Task: estimate the HSE06 result for the (110) surface of MoCoGa (space group I4mm) (13.7 Å film).
Answer: magnetic moment per atom 0.55 μB/atom

Q: What does vdW-DF-cx give for Co3Ni (space group P63/mmc)?
A: The magnetic moment per atom is 1.35 μB/atom.

Task: estimate the HSE06 result for a (10-10) film of Al5V (approximately 13 Å in thickness, {11-20}-oriented in the parent hexagonal frame, indium in place of the outermost aluminum).
Answer: magnetic moment per atom 0.34 μB/atom

Q: What does HSE06 give for Cu2Ni3Ru (space group P3m1, No. 156)?
A: The magnetic moment per atom is 0.53 μB/atom.

Q: What does OFR2 give for ordered NpAs0.25P0.75 (space group Im-3m, No. 229)?
A: The magnetic moment per atom is 1.92 μB/atom.

Q: What does r2SCAN give for CuGdGe (11-20) (space group P63/mmc, No. 194) (6.3 Å thick layer)?
A: The magnetic moment per atom is 2.50 μB/atom.

Q: What does HSE06 give for the (11-20) surface of Co2AgCu (space group R3m) (6.5 Å film)?
A: The magnetic moment per atom is 1.00 μB/atom.

Q: What does r2SCAN give for the (110) surface of Cr8Co (space group I4/mmm) (11.9 Å film) (remark: doubtful)?
A: The magnetic moment per atom is 0.24 μB/atom.

Q: What does HSE06 give for CuPt5Co4 (110) (space group P4/mmm, No. 123) (7.6 Å thick layer)?
A: The magnetic moment per atom is 1.10 μB/atom.

Task: estimate the HSE06 result for Ni3PdPt2Fe2 (space group C2/m, No. 12).
Answer: magnetic moment per atom 1.37 μB/atom

Task: estimate the r2SCAN+D3(BJ)-ATM result for MoMgF6 (space group C2/m, No. 12).
Answer: magnetic moment per atom 0.25 μB/atom

Q: What does AM05 give for Rh3MnSc2 (space group P-3m1, No. 164)?
A: The magnetic moment per atom is 0.75 μB/atom.

Q: What does r2SCAN give for FeCs2F6 (11-20) (space group P-3m1, No. 164) (6.1 Å thick layer)?
A: The magnetic moment per atom is 0.44 μB/atom.

Q: What does r2SCAN give for the (101) surface of Cr2Rh3Zn (space group P4/mmm) (11.3 Å film)?
A: The magnetic moment per atom is 1.04 μB/atom.

Q: What does EV93 give for Ba6RuOsN6O (space group R3) (remark: doubtful: the run may have ended in a false, metastable or unconverged electronic or spin state)?
A: The magnetic moment per atom is 0.07 μB/atom.

Task: estimate the OFR2 result for PuSb (space group Fm-3m, No. 225).
Answer: magnetic moment per atom 2.50 μB/atom
In the lab, it shows a saturation moment per atom of 0.34 μB (single crystal, 5 K, SQUID magnetization).